Simulation summary

ScTaN2O (space group Fmm2) | DFT-r2SCAN | atomic volume: 12.7 Å³ per atom
monoclinic TiZrSe4 (space group No. 10) | DFT (LDA) | atomic volume: 21.6 Å³ per atom [observed: volume = 23.13 Å³/atom (diffraction)]
rhombohedral SnGeSi6 (space group No. 160) | GFN1-xTB (tight binding) | atomic volume: 23.2 Å³ per atom
orthorhombic Li2SiS3 (space group No. 36), pressure: 6 GPa | WC | atomic volume: 17.3 Å³ per atom
monoclinic AuCuTlRbI4 (space group No. 5) | r²SCAN+D3(BJ) | atomic volume: 37.7 Å³ per atom
cubic SnTi3 (space group No. 221) | DFT-PBEsol | atomic volume: 17.4 Å³ per atom
orthorhombic ZnLa3Mg2 (space group No. 65) | DFT-PBEsol | atomic volume: 28.1 Å³ per atom
orthorhombic CH3Cl (space group No. 36), pressure: 6 GPa | rVV10 | atomic volume: 8.8 Å³ per atom